First-principles data

With r2SCAN meta-GGA, we obtain for Cd$_{2}$Hg$_{2}$SeTe$_{3}$ in Pmmm a crystallographic density D$_{x}$ of 8.354 g cm⁻³, an average distance from each atom to its closest neighbor of 2.962 Å, a lattice parameter a of 4.243 Å, a lattice parameter b of 5.977 Å, a c lattice constant of 8.527 Å and an average distance from the Hg site to its 6 nearest neighbors of 3.002 Å. Calculations on Ga$_{2}$AlN$_{3}$ in Imm2 (pressure: 8 GPa) with PET-OMat-S (machine-learned potential) yield a polycrystalline shear modulus in the Voigt-Reuss-Hill approximation of 114.6 GPa, a Young's modulus E in the Hill approximation of 290.9 GPa, a Poisson's ratio (Voigt–Reuss–Hill average) of 0.269, a longitudinal sound speed in the polycrystalline material of 8.278 km s⁻¹, a transverse elastic wave velocity in the polycrystal of 4.656 km s⁻¹ and an elastic Debye temperature θ$_{D}$ of 695.4 K. Calculations on MnPtNi6 in P4/mmm (on the lattice of MnCoNi6) with GGA-PBEsol yield an average distance from each atom to its closest neighbor of 2.435 Å and an average distance from the Pt site to its 12 nearest neighbors of 2.499 Å. Calculations on SnHfSe$_{4}$ in P$\bar{4}$m2 with GGA-PBEsol yield a lattice parameter a of 4.554 Å, a c lattice constant of 7.027 Å, a crystallographic density D$_{x}$ of 6.985 g cm⁻³ and an average distance from each atom to its closest neighbor of 2.647 Å. Calculations on B1 KBr with r2SCAN+D4 yield a V/N of 35.6 Å³ per atom. In the lab, it shows a volume of 35.94 Å³/atom (diffraction). With r2SCANh, we obtain for Zn$_{3}$Cd$_{2}$S$_{3}$Se$_{2}$ in R3m (under uniaxial strain of -3% in the [0001] direction) a theoretical direct gap E$_{g}$,dir of 2.441 eV. With r2SCAN+SOC, we obtain for Hf3W5N8 in Pmm2 a density of states N(E) averaged over approximately E$_{F}$ ± 0.4 eV of 0.247 states/eV per atom. With GGA-PBEsol, we obtain for TaSbO$_{5}$ in Pm (-1.5% (001) biaxial strain) a low-frequency dielectric constant of 19.2. With GGA-PBE, we obtain for In$_2$GaAlO$_6$ in P$\bar{6}$m2 (uniaxially strained by +1.6% along [0001]) a V/N of 11.7 Å³ per atom. With PET-MAD-S 1.6 (machine-learned potential), we obtain for Na3Cl2I in P-3m1 (+1.6% biaxial strain in the (0001) plane) (remark: without LO-TO splitting) a highest Γ-point phonon frequency of 208 1/cm. Calculations on GaAlB$_{4}$N$_{6}$ in Pm (-3% biaxial strain in (001), no Poisson relaxation) with r2SCAN meta-GGA yield an average distance from each atom to its closest neighbor of 1.577 Å, a minimum first-shell distance around N of 1.494 Å and a maximum first-shell N–neighbour separation r$_{max}$ of 1.639 Å. Calculations on beta-Sn$_{3}$N$_{4}$ (under uniaxial strain of +1% in the [0001] direction) with GGA-PBEsol yield an elastic strain energy of 1.053 meV/atom and an applied uniaxial stress (σ > 0 for tension) of 2.127 GPa. Calculations on ReMo$_{3}$S$_{5}$Se$_{3}$ in P3m1 with GGA-PBE yield a magnetic moment of 0.05 Bohr magnetons per atom. With r2SCAN+rVV10, we obtain for TaZn3 in Pm-3m a V/N of 14.6 Å³ per atom. Calculations on Ga$_{2}$InNi$_{6}$Mn$_{3}$ in P$\bar{3}$m1 (+2.4% biaxial strain in (0001), no Poisson relaxation) with GGA-PBEsol yield a theoretical band gap E$_{g}$ of 0.00 eV. With r2SCAN+rVV10, we obtain for GaAl2N3 in P3m1 (P3m1 order with 17% unlike pairs) (remark: doubtful: it includes the strain energy of another functional's geometry) a formation energy from the elements of -1.40 eV atom⁻¹. With GGA-PBEsol, we obtain for B1 FeO (under uniaxial strain of +1.5% in the [111] direction) a lattice parameter a of 4.253 Å, a crystallographic density D$_{x}$ of 6.207 g cm⁻³, an average distance from each atom to its closest neighbor of 2.126 Å, a minimum first-shell distance around Fe of 2.126 Å, a maximum first-shell Fe–neighbour separation r$_{max}$ of 2.126 Å and a mean lateral strain ε$_{lat}$ of -0.624 %. When unstrained FeO (Fm-3m) is measured, the density is 5870 kg/m³. When unstrained FeO (rock-salt, Fm-3m) is measured, a = 4.3 Å. With PBE+D3(BJ), we obtain for Mo4SSe7 in Pm a theoretical band gap E$_{g}$ of 0.70 eV. With GFN1-xTB (tight binding), we obtain for AlGa$_{3}$P$_{3}$As in Cm (+1.5% (010) biaxial strain) an elastic strain energy of 4.166 meV/atom and an average in-plane stress (tensile positive) of 1.968 GPa. With PET-MAD-S 1.6 (machine-learned potential), we obtain for AlGaInP$_{3}$ in P3m1 (remark: without LO-TO splitting) a highest Γ-point phonon frequency of 433 1/cm. With r2SCAN meta-GGA, we obtain for Fe$_{2}$Cr in Fmmm (remark: doubtful: it includes the strain energy of another functional's geometry) a formation energy from the elements of 0.20 eV atom⁻¹. Calculations on AlGaNP in P3m1 with PET-MAD-S 1.6 (machine-learned potential) (remark: without LO-TO splitting) yield a highest Γ-point phonon frequency of 575 1/cm. With rev-vdW-DF2, we obtain for Ta$_{2}$SnPtSe$_{8}$ in P3m1 a density of states N(E) averaged over approximately E$_{F}$ ± 0.4 eV of 0.342 states/eV per atom. Calculations on GeSi3 in R3m (+0.75% biaxial strain in the (0001) plane) with GFN1-xTB (tight binding) yield an elastic strain energy of 1.313 meV/atom and an average in-plane stress (tensile positive) of 1.239 GPa. With r2SCAN+rVV10, we obtain for Ga$_{4}$Te$_{3}$Se in P$\bar{6}$m2 (remark: doubtful: it includes the strain energy of another functional's geometry) a configurational energy (P3m1 ordering taken as zero) of -0.177 meV/atom. Calculations on L10 FePt (pressure: 1.5 GPa) with GGA-PBEsol yield a density of states N(E) averaged over approximately E$_{F}$ ± 0.4 eV of 1.143 states/eV per atom and a highest spin moment of any atom of 2.893 Bohr magnetons. In experiments on FePt (P4/mmm), the ordered moment is 2.8 μB (for Fe, by neutron diffraction, on a bulk sample). With r2SCAN meta-GGA, we obtain for MgCdZn2Si2O8 in C2 (-1% biaxial strain in the (010) plane) (remark: doubtful) a harmonic average of the effective mass of holes over crystal directions of 2.912 m0. With GGA-PBE, we obtain for Pb4TeSe3 in Pm-3m (remark: without LO-TO splitting) a highest Γ-point phonon frequency of 95 1/cm. With r2SCAN+rVV10, we obtain for FeCsS$_{2}$ in Immm (under uniaxial strain of +1% in the [010] direction) a magnetic moment of 0.00 Bohr magnetons per atom. With HSE06 hybrid DFT, we obtain for chalcopyrite InCuSe$_{2}$ (-0.75% (001) biaxial strain) a theoretical direct gap E$_{g}$,dir of 0.722 eV. In experiments on unstrained InCuSe2 (I-42d), the band gap is 1.04 eV (298 K). Calculations on CrTiHfN3 in P3m1 (+2% biaxial strain in the (0001) plane) with GGA-PBE yield a lattice parameter a of 3.155 Å, a c lattice constant of 7.135 Å, a crystallographic density D$_{x}$ of 8.652 g cm⁻³, an average distance from each atom to its closest neighbor of 2.151 Å, a minimum first-shell distance around Ti of 2.146 Å and a maximum first-shell Ti–neighbour separation r$_{max}$ of 2.221 Å. Calculations on W$_{3}$NbS$_{4}$Se$_{4}$ in P3m1 with SCAN yield a theoretical band gap E$_{g}$ of 0.00 eV.